Computed values

With rigid-ion Morse (force field), we obtain for MgZn5O6 (R3) (+1% biaxial strain in the (0001) plane) a volume of 12 Å³ per atom.
With DFT-r2SCAN, we obtain for ZrMn4Al8 (I4/mmm) (at 6 GPa) a change in volume of -3.464 %.
Calculations on InScZnO4 (#160) with DFT-PBEsol yield a volume of 13 Å³ per atom.
Calculations on KSbP2 (#227) with DFT (LDA) yield a calculated band gap of 0.0 eV.
Calculations on B4AlSb5 (#44) with optB88-vdW (remark: doubtful: the gap is so narrow that the bands may be inverted) yield a hole mass (harmonic mean over directions) of 0.241 m_e.
Calculations on Rb2Co3S4 (Fmmm) with DFT-r2SCAN yield a density of 3.987 g/cm³, a mean distance to the nearest neighbour of 2.455 Å, a lattice constant a of 5.737 Å, a lattice constant b of 9.784 Å, a lattice constant c of 14.13 Å and a mean distance from the Co site to its 4 nearest neighbours of 2.200 Å.
With DFT-PBEsol, we obtain for K2LiFeH6 (#123) (remark: without LO-TO splitting) a highest zone-center phonon of 1639 cm⁻¹.
Calculations on Au3TaS2Te2 (#35) (ε_biax = -2.4% in the (010) plane, all other strains zero) with DFT-r2SCAN yield a hole mass (harmonic mean over directions) of 0.315 m_e, an energy relative to the unstrained cell of 9.393 meV/atom and a mean in-plane stress, positive in tension of -2.369 GPa.
Calculations on Ga2AlN3 (P3m1) with HSE06@PBE yield a calculated smallest direct gap of 3.840 eV. Measurements on Ga2AlN3 (alloy, P63mc) find a band gap of 4.09 eV (film, photoluminescence peak).
Calculations on SnGeSTe (#160) with DFT (LDA) yield a calculated smallest direct gap of 0.384 eV.
With PET-OMat-S (machine-learned potential), we obtain for MgCdSSe (#160) ([0001] axis strained uniaxially by +2.4%) (remark: without LO-TO splitting) a highest zone-center phonon of 311 cm⁻¹.
Calculations on BaPbCl6 (#166) with DFT-PBEsol yield a volume of 28 Å³ per atom.